First-principles data

1. Al2AsP in P-4m2, -3% uniaxial strain along [001]: PBE+D3(BJ) (remark: doubtful) average high-frequency dielectric constant 8.700
2. HfWCSi in R3m, rhombohedral: r²SCAN+rVV10 (remark: doubtful: it includes the strain energy of another functional's geometry) E_f -0.33 eV/atom
3. In-Ga compound InGa in R-3m, rhombohedral: DFT (LDA) V/N 21.6 A^3/atom
4. Ta-Co-Al compound Ta3Co8Al in R3m, rhombohedral, under 15 GPa pressure: TPSS net magnetic moment μ 0.20 μB per atom
5. HfZrGe2O8 in C2/m, monoclinic: SevenNet-0 (machine-learned potential) modulus of rigidity (Hill average) 68.68 GPa, Hill Young's modulus EH 173.8 GPa, Poisson's ratio (Hill) 0.266, polycrystalline longitudinal sound velocity 5.784 km/s, polycrystalline transverse sound velocity 3.268 km/s, ΘD (elastic) 476.9 K
6. strontium titanium niobium oxide (Sr2TiNbO6) in I4/m, tetragonal, +3% isotropic strain within the (001) plane: AM05 density of states within about 0.2 eV of the Fermi energy 0.217 states/eV per atom, strain energy Es 23.58 meV/atom, average of the two in-plane principal stresses (tension taken as positive) 9.778 GPa
7. W4Se7S in Cm: PBE+D3(BJ) (remark: doubtful) CBM effective mass 0.45 m₀
8. Sr3V2O5F2 in I4/mmm, tetragonal: PBE+U lattice parameter along the a axis 3.975 Å, lattice constant c 21.38 Å
9. Ge4STeSe2 in Pm, monoclinic, -1.5% equibiaxial strain in (001), other strain components zero: rVV10 theoretical E_gap 0.56 eV
10. cobalt hafnium silicide (Co4Hf4Si7) in I4/mmm, tetragonal, +2% isotropic strain within the (001) plane: DFT (PBE) density of states within about 0.4 eV of the Fermi energy 0.471 states/eV per atom, strain energy Es 14.07 meV/atom, average of the two in-plane principal stresses (tension taken as positive) 7.989 GPa
11. barium tin zirconium oxide (BaSnZr2O6) in Amm2, orthorhombic: DFT (PBEsol) theoretical Eg (direct) 3.398 eV
12. zinc-blende GaAs in F-43m, cubic, +1.2% isotropic strain within the (110) plane: DFT (r2SCAN) V/N 23.3 A^3/atom [experimental value: unstrained GaAs (F-43m): volume = 22.59 Å³/atom (diffraction)]